Computed values

trigonal Pb2ZnPt2 in P-3m1 by PET-OMat-S (machine-learned potential) → bulk modulus 51 GPa
perovskite lanthanum lutetium oxide, -2.4% (100) biaxial strain by HSE06@PBE (remark: doubtful: a single step from semilocal orbitals may not be sound here) → calculated E_gap 7.43 eV; vs measured: LaLuO3 (Pnma): optical gap = 5.6 eV (at an unstated temperature, on a single crystal)
orthorhombic AlGaSe3 in Cmc21 by HSE06+D3(BJ) → calculated E_gap 1.76 eV
tetragonal Cu3NiPt4 in P4/mmm by DFT (r2SCAN) → volume 13.4 Å3/atom
orthorhombic Cu4AuCo in Pmmm by PET-OMat-S (machine-learned potential) → lowest optical phonon frequency at Γ (imaginary shown as negative) 65.19 1/cm
orthorhombic Ga2CdMgBa in F222 by PET-OMat-S (machine-learned potential) → lowest optical phonon frequency at Γ (imaginary shown as negative) 55.96 1/cm
Rh2Cu3Pt3 in C222, on the lattice of Rh2Ir3Pt3 by OFR2 → calculated E_gap 0.00 eV
orthorhombic ordered In0.8Ga0.2As0.1P0.1Sb0.8 in C222 by hybrid DFT (HSE06) → calculated E_gap 0.22 eV
Sc5Ag4Cd in P4/mmm by DFT (r2SCAN) → bulk modulus 85 GPa
monoclinic Ga2AgS3Br in Cm by DFT (r2SCAN) → G_H 16.93 GPa, E_VRH 44.16 GPa, Poisson's ratio ν_H in the Hill approximation 0.304, longitudinal acoustic velocity (polycrystalline average) 3.782 km s⁻¹, transverse wave speed c_T in a polycrystalline solid 2.006 km s⁻¹
rhombohedral Sn2NiMgO6 in R3 by DFT (PBEsol) → formation energy from the elements -1.69 eV atom⁻¹
Ca2OPo in P4/nmm by PET-MAD-S 1.6 (machine-learned potential) → lowest optical phonon frequency at Γ (imaginary shown as negative) 47.66 1/cm
tetragonal Fe2Pr2O3Se2 in I4/mmm by DFT (r2SCAN) → formation energy from the elements -2.29 eV atom⁻¹
orthorhombic Ti2ZnO4 in Cmcm by DFT (r2SCAN) → volume 9.9 Å3/atom
tetragonal Li3AuCa in I4mm by MACE-MPA-0 (machine-learned potential) (remark: without LO-TO splitting) → highest phonon wavenumber at q = 0 (without LO–TO splitting) 339 1/cm
TiTaS2Te2 in P3m1 by DFT-LDA → calculated E_gap 0.00 eV